Computed values

B3 beryllium telluride by r²SCAN -> average volume per atom 23 Å3/atom
MgCa$_{2}$BaSi$_{2}$O$_{8}$ (P$\bar{3}$) by r²SCAN -> average volume per atom 12 Å3/atom; vs experiment: volume = 12.38 Å³/atom (diffraction)
Ti$_{2}$Cd$_{3}$O$_{7}$ (Cmc2$_{1}$) by r2SCAN+rVV10 -> average volume per atom 12 Å3/atom
Ag2CdSiTe3S (Cm) by r²SCAN -> average volume per atom 29 Å3/atom
AuCa$_{6}$ (P2$_{1}$/m) by r²SCAN -> average volume per atom 38 Å3/atom
SiO2 (Fd-3m) by r²SCAN -> average volume per atom 17 Å3/atom; vs experiment: volume = 15.04 Å³/atom (diffraction)
SnZr$_{2}$O$_{6}$ (P$\bar{3}$1m) by B3LYP -> average volume per atom 13 Å3/atom
Bi$_{4}$SiTe$_{7}$ (P$\bar{3}$m1) by r2SCAN+D4 -> average volume per atom 34 Å3/atom
ordered In$_{0.25}$Al$_{0.75}$P (P$\bar{4}$3m) by r²SCAN -> average volume per atom 22 Å3/atom
PtYF$_{7}$ (P2$_{1}$/c) by r2SCAN0 -> average volume per atom 14 Å3/atom
AlTcSi (I4mm) by r2SCAN+rVV10 -> average volume per atom 13 Å3/atom
Mn3Al2Ge (C2/m) by r²SCAN -> average volume per atom 14 Å3/atom
Ba2CaMoO6 (Fm-3m) by r²SCAN -> average volume per atom 15 Å3/atom; vs experiment: volume = 14.71 Å³/atom (diffraction)
Ga$_{2}$ZnGeN$_{4}$ (I$\bar{4}$2m) by HSE06 -> average volume per atom 11 Å3/atom
Th5As4Te (C2/m) by r2SCAN+rVV10 -> average volume per atom 28 Å3/atom
wurtzite-derived WZn$_{3}$N$_{4}$ by r2SCAN+rVV10 -> average volume per atom 12 Å3/atom
AlPdMg (Imma) by r2SCAN+rVV10 -> average volume per atom 16 Å3/atom
ordered Mg$_{0.5}$Hg$_{0.5}$O (R$\bar{3}$m) by r²SCAN -> average volume per atom 13 Å3/atom
ordered CdSe$_{0.2}$S$_{0.8}$ (I$\bar{4}$) by r²SCAN -> average volume per atom 26 Å3/atom
BaCo$_{3}$P$_{4}$O$_{14}$ (P2$_{1}$/c) by r2SCAN+U -> average volume per atom 12 Å3/atom; vs experiment: volume = 11.99 Å³/atom (293 K, diffraction)
Li3RuO4 (P2/c) by r²SCAN -> average volume per atom 9 Å3/atom; vs experiment: volume = 8.96 Å³/atom (293 K, diffraction)
Rh$_{2}$Tb$_{5}$Te$_{2}$ (Cmce), spin-unpolarized by r²SCAN -> average volume per atom 26 Å3/atom
PdVTi$_{2}$ (P4/mmm) by GGA-PBEsol -> average volume per atom 15 Å3/atom
Ga$_{2}$Sr$_{2}$O$_{5}$ (Pbca) by r2SCANh -> average volume per atom 14 Å3/atom